Calculated properties

When CaLaCd2Si2 (Imm2) is calculated with AM05 (remark: doubtful: it relaxed to a cell whose proportions differ from the given one's by over 8%), the volume is 23.1 Å^3/atom.

We ran BKS (force field) on moganite (SiO2) (C2/c) (remark: doubtful) and found that its volume is 12.1 Å^3/atom. When SiO2 (C2/c) is measured, the volume is 12.67 Å³/atom (298 K, diffraction).

We ran WC on Nb5Mo3 (P4/mmm) and found that its volume is 16.6 Å^3/atom.

We ran r2SCAN meta-GGA on Sc2ZrMg (Pmm2) and found that its volume is 23.7 Å^3/atom.

We ran SevenNet-l3i5 (machine-learned potential) on NiLuZn (P-62m) and found that its volume is 17.3 Å^3/atom.

We ran DFT-LDA on Rb2TiF6 (Fm-3m) and found that its volume is 15.7 Å^3/atom.

We ran DFT-LDA on ScInN2 (P3m1) and found that its volume is 14.5 Å^3/atom.

We ran PET-OMat-S (machine-learned potential) on CdZnSn2As4 (I-4) (at 4.5 GPa) and found that its volume is 25.9 Å^3/atom.